DFT results

1. GeO4Ti (space group Cmmm, no. 65), +0.8% biaxial strain in the (001) plane: GGA-PBE theoretical lowest direct bandgap 1.211 eV
2. Hf3Se8Zr (space group I-42m, no. 121): HSE06@PBE theoretical lowest direct bandgap 1.612 eV
3. Br4Cl2Li2Sn (space group I4/mmm, no. 139): GGA-PBEsol theoretical lowest direct bandgap 1.380 eV
4. MoO3 (space group Cmcm): WC (remark: doubtful: the gap is so narrow that the bands may be crossed or inverted) theoretical lowest direct bandgap 0.870 eV; vs expt.: MoO3 (orthorhombic alpha-MoO3, Pnma): smallest direct gap 3.2 eV (nanostructure, diffuse reflectance spectroscopy)
5. Ba3SrTaNbO9 (space group P3m1): GGA-PBE theoretical lowest direct bandgap 3.297 eV
6. BrHgN (space group P2_1/c, no. 14), at 4 GPa: HSE06@PBE theoretical lowest direct bandgap 1.685 eV
7. MgSn2O3 (space group P3m1): HSE06@PBE theoretical lowest direct bandgap 1.583 eV
8. MnPS3 (manganese phosphorus trisulfide) (space group C2/m, no. 12), +0.75% uniaxial strain along [010]: DFT-LDA theoretical lowest direct bandgap 1.088 eV; vs expt.: unstrained MnPS3 (monoclinic, C2/m): optical gap 3.0 eV
9. BrCl2Rb3 (space group P-6m2, no. 187): GW (G0W0@LDA) theoretical lowest direct bandgap 6.771 eV
10. MgHgZn2S4 (space group P3m1), -1.2% biaxial strain in the (0001) plane: GGA-PBE theoretical lowest direct bandgap 0.912 eV
11. zincblende gallium antimonide (space group F-43m, no. 216): WC (remark: doubtful: the gap is so narrow that the bands may be crossed or inverted) theoretical lowest direct bandgap 0.023 eV; vs expt.: band gap 0.75 eV (zincblende, 300 K)
12. LuAlO3 (LuAP) (space group P6_3/mmc, no. 194): r²SCAN theoretical lowest direct bandgap 4.559 eV